Calculated properties

At the vdW-DF level, tetragonal strontium tin ruthenium oxide Sr2SnRuO6 (I4/m) shows a density of states within about 0.2 eV of the Fermi level of 0.355 states/eV per atom, a spin polarisation near the Fermi level of -98.31 % and a largest spin moment on one atom of 1.375 μB. At the optB88-vdW level, trigonal K3Cl2Br (P-3m1) shows a volume of 28.1 Å³ per atom. According to GGA-PBEsol, orthorhombic iron nickel aluminum antimonide Fe3Ni3AlSb (Amm2) (biaxially strained by +0.75% in the (001) plane) has a density of states within about 0.2 eV of the Fermi level of 0.815 states/eV per atom, a spin polarisation near the Fermi level of -33.43 %, a largest spin moment on one atom of 2.016 μB, an energy relative to the unstrained cell of 1.349 meV/atom and a mean in-plane stress, positive in tension of 2.351 GPa. In experiments on ZnS (R3m), a = 3.82, c = 37.44 Å (12R). In experiments on ZnS (wurtzite, P63mc), the density is 4.102 g/cm³. At the GGA-PBE level, ZnS (R3m) shows a lattice constant a of 3.848 Å, a lattice constant c of 37.79 Å, a density of 4.006 g/cm³, a mean distance to the nearest neighbour of 2.358 Å, a shortest distance from S to its first shell of neighbours of 2.357 Å and a longest distance from S to its first shell of neighbours of 2.362 Å. At the DFT-LDA level, tetragonal Ti2Ta2Ru5Ni intermetallic (P4mm) (remark: doubtful: the smearing may have much effect on the result) shows a net magnetic moment of 0.00 μB per atom. According to BLYP, orthorhombic Hf4Sn2SiGeO16 (Pmmm) has a hole mass (harmonic mean over directions) of 1.774 m_e. According to GFN1-xTB (tight binding), trigonal Ga3AlP3As (P3m1) has a volume of 22.5 Å³ per atom. At the DFT-LDA level, trigonal scandium gallium aluminum nitride ScGaAl2N4 (P3m1) shows a volume of 11.3 Å³ per atom. According to GFN1-xTB (tight binding), Sn6GeSi9 (R3m) (-1% uniaxial strain along [11-20]) has a volume of 26.0 Å³ per atom. According to GFN1-xTB (tight binding), rhombohedral cobalt nickel silicide Co3NiSi8 (R-3m) (-3% axial strain in the [1-100] direction) has an energy relative to the unstrained cell of 4.878 meV/atom and a uniaxial stress, positive in tension of -3.737 GPa. At the r²SCAN level, tetragonal iron gallium telluride FeGa2Te4 (P-42m) (biaxially strained by +3% in the (001) plane) (remark: not the ground state) shows a net magnetic moment of 0.57 μB per atom. According to GGA-PBE, tetragonal silver scandium selenide AgScSe2 (I41/amd) (+1% axial strain in the [110] direction) has a calculated smallest direct gap of 1.038 eV. Measurements on unstrained BaTiO3 (Amm2) find a highest zone-centre phonon of 532 cm⁻¹ (Raman scattering). At the GGA-PBEsol level, orthorhombic BaTiO3 (+3% biaxial (001) strain at constant perpendicular cell length) (remark: without LO-TO splitting) shows a highest zone-center phonon frequency of 513 cm⁻¹. At the PBE+D3(BJ) level, tetragonal ordered CoS0.5Se0.5 (P4mm) shows a calculated band gap of 0.00 eV. According to MACE-MPA-0 (machine-learned potential), Hf2SnSiO8 (I-4m2) has a lowest optical phonon at the zone centre (negative if imaginary) of 57.09 cm⁻¹. When PtS2 (P-3m1) is measured, the highest zone-centre phonon is 343 cm⁻¹ (film, Raman). According to rev-vdW-DF2, 1T-PtS2 (remark: without LO-TO splitting) has a highest zone-center phonon frequency of 326 cm⁻¹.